First-principles data

## VInF3 [Pm-3m]
SOGGA results
maximum atom-resolved spin moment: 2.593 Bohr magnetons

## Hf7C3 [R-3m]
DFT-r2SCAN results
cell parameter a: 3.253 angstrom
unit-cell edge length c: 55.03 angstrom

## PtV3Hf2 [R-3m, rhombohedral], neutral Pt vacancy, pure-element reservoirs, 24-atom supercell
r2SCAN+rVV10+SOC results
defect formation enthalpy ΔHf: 6.0 eV

## In3MgSr [I-4m2, tetragonal]
SCAN+rVV10 results
theoretical band gap Eg: 0.0 eV

## In2AsBi [I-42d]
SevenNet-l3i5 (machine-learned potential) results
bulk modulus B0: 46 GPa

## GaIn4P4As (100) [Imm2, orthorhombic], slab thickness = 4.1 Å
TM results
ionisation energy: 5.2 eV

## PtSrTeO6 (11-20) [P312, trigonal], slab thickness = 5.2 Å
DFT-PBEsol results
remark: doubtful: the gap is so narrow that the bands may be crossed or inverted
theoretical band gap Eg: 0.1 eV

## CoCu2Sr2O2Se2 [I4/mmm, tetragonal]
DFT-HSE06 results
net spin moment: 0.3 μ_B/atom

## HfSn2PtSe8, Ga substituting for Sn (site 2 of 2) in a sheet, 1 in 6
r2SCAN+D3(BJ)-ATM results
vacuum work function: 6.0 eV

## ZrYBa2O6 [C2/m, monoclinic], O-site S (5-fold site), 1 of 18 replaced
OFR2 results
remark: doubtful: it includes the strain energy of another functional's geometry
substitution energy E_sub: 2.7 eV

## GaRhSr (101) [P4/nmm, tetragonal], slab thickness = 7.5 Å
r2SCAN+SOC results
remark: doubtful: it includes the strain energy of another functional's geometry
surface energy: 1.0 J m⁻²

## chalcopyrite silver aluminium selenide [I-42d, tetragonal], Se-site C, 1 of 16 replaced
BEEF-vdW results
theoretical maximum gap around the Fermi energy: 1.144 eV
theoretical E_LUMO − E_HOMO: 0.181 eV
observed: undoped AgAlSe2 (I-42d): band gap = 2.7 eV (powder, diffuse reflectance)

## Mn2La3N5 [Immm, orthorhombic]
DFT-PBEsol results
remark: not the ground state; without LO-TO splitting
top zone-centre optical mode: 578 cm^-1

## fcc vanadium dihydride, neutral H vacancy, 24-atom host supercell, V-rich regime
TPSS results
remark: doubtful: it includes the strain energy of another functional's geometry
defect formation enthalpy ΔHf: 0.1 eV

## Mg4ZnS3Se2 [Cm]
DFT-r2SCAN results
theoretical band gap Eg: 3.2 eV

## Pb2CdSe2Te [P-3m1], (11-20) surface, 8.6 Å film
WC results
E_vac − E_CBM: 3.8 eV

## Ru5Ni3 [P-6m2], (11-20) surface, 5.3 Å film
SevenNet-0 (machine-learned potential) results
surface energy: 2.6 J m⁻²

## CuNiZr2 (010) [P2_1/m, monoclinic], slab thickness = 6.2 Å
BLYP results
vacuum work function: 3.0 eV

## Al8Ni [I4/mmm, tetragonal], neutral Ni-on-Al antisite (next to 11 Al and 1 Ni), 27-atom host supercell, Ni-rich regime
MACE-MPA-0 (machine-learned potential) results
defect formation enthalpy ΔHf: -0.9 eV

## Sn6IrCu2Rh3Ba3 [F222, orthorhombic]
DFT-r2SCAN results
DOS within ~0.4 eV of EF: 0.571 states/eV per atom

## Al6CuNiPt2 [Cm, monoclinic]
SevenNet-0 (machine-learned potential) results
G_VRH: 32.71 GPa
isotropic Young's modulus in the Voigt–Reuss–Hill (VRH) scheme: 90.16 GPa
VRH Poisson's ratio: 0.378
vL (polycrystal): 4.796 km s⁻¹
S-wave velocity of the polycrystalline material: 2.123 km s⁻¹
θD from elastic constants: 286.6 K

## Al2SSe2 [I41md], neutral Al vacancy, 30-atom cell
DFT-HSE06 results
theoretical maximum gap around the Fermi energy: 2.331 eV
theoretical E_LUMO − E_HOMO: 0.000 eV

## CdAg2GeSe3Te [Cm, monoclinic], Ge-site Pb, 1 of 4 replaced
DFT-r2SCAN results
cell parameter a: 8.640 angstrom
b-axis lattice constant: 8.471 angstrom
unit-cell edge length c: 7.511 angstrom
average distance from the dopant site to its 4 nearest neighbors: 2.725 angstrom
volume change per atom: 2.226 %

## MgPb3Sn2S6 [P3m1], Se substituting for S (site 6 of 6), 1 in 18
DFT-r2SCAN results
remark: doubtful: the cells may differ in a second way, such as a distortion that only some of them made, so their differences needn't come from the stated change
cell parameter a: 4.136 angstrom
unit-cell edge length c: 20.96 angstrom
average distance from the dopant site to its 6 nearest neighbors: 3.011 angstrom
volume change per atom: 5.694 %